First-principles data

Q: What does r²SCAN give for ZnMn3O6 (R3)?
A: The formation energy per atom is -1.98 eV/atom.

Q: What does GGA-PBE give for ScCuSn (P6$_{3}$mc)?
A: The mass per unit volume is 6.48 g cm⁻³, the cohesive energy per atom is 4.15 eV/atom and the DOS at the Fermi level is 0.18 per eV per atom.

Task: estimate the r²SCAN result for LuOCl (Pmmn).
Answer: formation energy per atom -3.33 eV/atom
Experiment gives LuOCl (R-3m) a formation enthalpy of -987.3 kJ/mol (solution calorimetry in 1.000 N HCl).

Task: estimate the r2SCAN+U+rVV10 result for Cr$_{2}$P$_{2}$O$_{7}$ (C2/m).
Answer: mean atomic volume 11.6 Å3/atom
Experimentally, Cr2P2O7 (C2/c) has a volume of 11.83 Å³/atom (140 K, diffraction).

Task: estimate the r²SCAN result for SrThF$_{4}$ (I4/mcm).
Answer: largest atomic magnetic moment 0.06 μB, net magnetization 0.00 T, unsigned degree of spin polarisation at E$_{F}$ 0.0 % and E(lowest non-FM order) − E(FM) -10.6 meV per magnetic atom

Task: estimate the HSE result for BiSb3Te6 (R3m).
Answer: calculated bandgap 0.59 eV
In experiments on BiSb3Te6 (alloy, R-3m), the band gap is 0.17 eV (FTIR absorption edge).

Q: What does r2SCANh give for Sr$_{2}$BiFeO$_{6}$ (P2$_{1}$/c)?
A: The formation energy per atom is -2.14 eV/atom.

Task: estimate the r2SCAN+rVV10 result for Ba$_{2}$SeI$_{2}$ (R-3m).
Answer: mass per unit volume 4.56 g cm⁻³, E$_{compound}$ − E$_{competing}$ phases 81 meV/atom and cohesive energy per atom 4.15 eV/atom

Task: estimate the r²SCAN result for NaGaTi$_{2}$O$_{6}$ (Amm2) (no spin).
Answer: formation energy per atom -2.79 eV/atom

Q: What does HSE give for KYSe$_{2}$ (R-3m)?
A: The calculated E$_{g}$ (direct) is 3.67 eV.

Q: What does DFT-LDA give for AlPO$_{4}$ (Fddd) (compare: structure)?
A: The LDA equilibrium volume is 20.57 Å3/atom and the E$_{f}$ (LDA) is -2.924 eV/atom.
Experiment gives AlPO4 (P3221) a volume of 12.88 Å³/atom (298 K, diffraction). Experiment gives AlPO4 (phase not stated) a formation enthalpy of -1733.8 kJ/mol, or -2.9949 eV/atom (single crystal, 298 K).

Task: estimate the r²SCAN result for FeCo7H (F-43m).
Answer: largest atomic magnetic moment 3.05 μB, net magnetization 1.98 T, unsigned degree of spin polarisation at E$_{F}$ 54 % and E(lowest non-FM order) − E(FM) 213 meV per magnetic atom

Task: estimate the DD-r2SCANH with spin-orbit coupling result for InOCl (Pmmn).
Answer: calculated bandgap 5.45 eV

Q: What does GGA-PBE give for HfRh3 (Pm-3m)?
A: The calculated bandgap is 0.00 eV.
When it is measured, the band gap is 0 eV (Cu3Au type, a metal, no gap).

Task: estimate the GGA-PBEsol result for YMn2B2 (I4/mmm).
Answer: mean atomic volume 11.5 Å3/atom

Task: estimate the r²SCAN result for Lu$_{6}$MoSb$_{2}$ (P-62m).
Answer: mean atomic volume 25.9 Å3/atom
As measured, Lu6MoSb2 (P-62m) has a volume of 25.83 Å³/atom (diffraction).

Task: estimate the r²SCAN result for RbNaCu$_{6}$S$_{4}$ (P-3m1).
Answer: net spin moment 0.00 μB per atom

Q: What does r2SCAN+U give for CrNpO$_{6}$ (P4$_{2}$/m)?
A: The mean atomic volume is 17.4 Å3/atom.

Task: estimate the r2SCAN+U result for TiHCl2 (C2/m).
Answer: largest atomic magnetic moment 0.65 μB, net magnetization 0.00 T and E(lowest non-FM order) − E(FM) -42 meV per magnetic atom

Q: What does r²SCAN give for NbGaAl$_{6}$ (P4/mmm)?
A: The formation energy per atom is -0.11 eV/atom.

Task: estimate the GGA-PBE result for Zr$_{2}$GeTe$_{2}$ (R-3m).
Answer: calculated bandgap 0.00 eV

Q: What does r²SCAN give for CsCdScS$_{3}$ (R3m)?
A: The mean atomic volume is 25.8 Å3/atom.

Task: estimate the r²SCAN result for Mg$_{2}$RuPt (Fm-3m).
Answer: mean atomic volume 15.1 Å3/atom

Task: estimate the r²SCAN result for Mn2CoPd4 (P2/m).
Answer: mean atomic volume 14.3 Å3/atom

Task: estimate the r2SCAN+rVV10 result for KSrBi (P4/nmm).
Answer: formation energy per atom -0.83 eV/atom

Q: What does r²SCAN give for U$_{2}$BeSi$_{4}$B$_{3}$ (Pmm2)?
A: The mass per unit volume is 8.00 g cm⁻³, the E$_{compound}$ − E$_{competing}$ phases is 132 meV/atom, the cohesive energy per atom is 5.44 eV/atom and the DOS at the Fermi level is 0.45 per eV per atom.

Task: estimate the HSE result for RbAuS$_{3}$ (C2/c).
Answer: calculated E$_{g}$ (direct) 2.95 eV

Task: estimate the HSEsol result for chalcopyrite LiInSe$_{2}$.
Answer: mean atomic volume 25.5 Å3/atom

Q: What does r²SCAN give for Ba$_{2}$Al$_{3}$Si (Pmm2)?
A: The net spin moment is 0.00 μB per atom.

Q: What does G0W0 from r2SCAN give for YAlO3 (Pnma) (start: r²SCAN)?
A: The lowest direct r2SCAN+G0W0 bandgap is 8.28 eV and the ΔE$_{g}$ (direct minus fundamental, G0W0 from r²SCAN) is 0.02 eV.

Task: estimate the r²SCAN result for Cu$_{2}$MnVS$_{4}$ (Pm).
Answer: mean atomic volume 16.6 Å3/atom

Q: What does r²SCAN give for Mg$_{3}$GaN$_{3}$ (R3m)?
A: The mass per unit volume is 3.62 g cm⁻³, the E$_{compound}$ − E$_{competing}$ phases is 49 meV/atom and the cohesive energy per atom is 3.99 eV/atom.